First-principles data

When CuAuO2 (space group P63/mmc) is calculated with HSE06, the density of states N(E) averaged over approximately EF ± 0.4 eV is 0.183 states/eV per atom, the spin polarization ratio near the Fermi energy is -9.92 % and the maximum atom-resolved spin moment is 1.000 Bohr magnetons.
When alpha-GeSe (space group Pnma) is calculated with r2SCAN+rVV10, the lattice parameter along the a axis is 11.00 Å, the cell parameter along the b axis is 3.801 Å and the c-axis lattice parameter is 4.549 Å. Measurements on GeSe (Pnma) find a = 10.82, b = 3.85, c = 4.4 Å (diffraction, on the paper's own axes).
When B5P2AsSb2 (space group C2, no. 5) is calculated with r2SCAN, the smallest interatomic separation is 1.967 Å.
We ran r2SCAN+D3(BJ) on W3NbS6Se2 (space group Amm2, no. 38) and found that its mean atomic volume is 18.9 Å^3/atom.
When Ti substituting for In (site 3 of 3) in In3N2P (space group Cmc21) (1 in 12) is calculated with r2SCAN, the energy of substitution is -1.81 eV.
We ran vdW-DF-C09 on AuCoIr10 (space group C2/m, no. 12) (remark: doubtful: it includes the strain energy of another functional's geometry) and found that its excess enthalpy over a mechanical mixture of Cmmm Ir5Au and Cmmm Ir5Co is 25.26 meV/atom.
We ran HISS on Zn3PtBa (010) (space group Cmc2_1, no. 36) (12.0 Å film) and found that its density of states N(E) averaged over approximately EF ± 0.2 eV is 0.398 states/eV per atom.
When CuIr8 (110) (space group I4/mmm, no. 139) (22.9 Å film) is calculated with PBEsol, the surface energy γ is 3.26 J/m2.
We ran PET-OMAD-S (machine-learned potential) on Ta4ZrC5 (space group I4/mmm, no. 139) and found that its elastic stiffness constant C44 is 111.6 GPa, its Poisson's ratio from the Hill-averaged bulk and shear moduli is 0.269, its longitudinal wave velocity of the polycrystalline aggregate is 6.193 km s⁻¹, its transverse acoustic velocity vT in polycrystalline form is 3.482 km s⁻¹ and its Debye temperature (elastic) is 515.1 K. Experimentally, Ta4ZrC5 (Fm-3m) has a Poisson's ratio of 0.212 (298 K, about 89% dense).
When the V_Au^{×} defect in AuCaAs (space group P31m, no. 157) (27-atom cell, from the pure elements) is calculated with r2SCAN, the ΔEf is 0.38 eV.
When Zn3Tb (001) (space group Pnma, no. 62) (4.9 Å film) is calculated with PBEsol, the computed energy gap is 0.00 eV.
We ran HSE03 on the W_i^{×} defect in IrWNbO9 (space group P3, no. 143) (36-atom cell) and found that its density of states N(E) averaged over approximately EF ± 0.4 eV is 0.332 states/eV per atom.
When the Na_Y defect (15-fold site) in Mn5Si3-type Y5Si3 (1 in 20) is calculated with r2SCAN, the lattice parameter along the a axis is 8.430 Å, the c-axis lattice parameter is 6.457 Å, the ⟨d⟩ from the doped site to its 15 NNs is 3.528 Å and the change in cell volume per atom is 0.259 %.
We ran r2SCAN on Ru5V4Zr (110) (space group P4/mmm, no. 123) (4.2 Å film) and found that its WF is 4.46 eV.
When the (001) surface of Mn2Ge (space group I4/mmm) (12.3 Å film) is calculated with HSE06, the maximum atom-resolved spin moment is 4.338 Bohr magnetons.
We ran vdW-DF3-opt2 on the (001) surface of Co4CuSe8 (space group F-43m) (9.8 Å film) (remark: doubtful: it includes the strain energy of another functional's geometry) and found that its surface energy γ is 0.57 J/m2.
When Au3Zn (space group P-6m2) is calculated with HSE06, the density of states N(E) averaged over approximately EF ± 0.2 eV is 0.278 states/eV per atom and the average vF is 11.01 10⁵ m/s.
We ran AM05 on Fe4Mn8Y (space group Immm, no. 71) (remark: doubtful) and found that its density of states N(E) averaged over approximately EF ± 0.4 eV is 1.383 states/eV per atom, its spin polarization ratio near the Fermi energy is 4.45 % and its maximum atom-resolved spin moment is 0.993 Bohr magnetons.
When the (010) surface of Y2CrMnO6 (space group P21/c) (11.3 Å film) is calculated with PBEsol (remark: not the ground state), the surface energy γ is 1.22 J/m2.
We ran r2SCAN+rVV10 on the Li_i^{×} defect in CdPb5S3Se3 (space group Pmm2, no. 25) (24-atom cell, from the pure elements) (remark: doubtful: it includes the strain energy of another functional's geometry) and found that its ΔEf is -0.19 eV.
When ordered Zn0.5Cd0.5Se (space group Pmn2_1, no. 31) is calculated with revTPSS (remark: doubtful: the k-mesh, or the interpolation on it, may be too coarse), the reflectivity R(λ = 589 nm) is 22.94 %, the real refractive index (589 nm) is 2.818 and the extinction coefficient at 589 nm is 0.225.
We ran r2SCAN on the V_Ga^{×} defect (4-fold site) in gallium diiodide (GaI2) (space group C2, no. 5) (48-atom cell) and found that its net spin magnetic moment per cell is 1 Bohr magnetons and its maximum atom-resolved spin moment is 0.298 Bohr magnetons.
When CoWZrSi2 (100) (space group I-4m2, no. 119) (7.5 Å film) is calculated with HSE06, the density of states N(E) averaged over approximately EF ± 0.2 eV is 0.431 states/eV per atom, the spin polarization ratio near the Fermi energy is 53.47 % and the maximum atom-resolved spin moment is 1.746 Bohr magnetons.
When Sn2NiAuPd (11-20) (space group P3m1, no. 156) (6.5 Å film) is calculated with r2SCAN, the ⟨dNN⟩ is 2.611 Å, the extent of the slab's atomic coordinates along the surface normal is 4.766 Å and the smallest interatomic separation is 2.493 Å.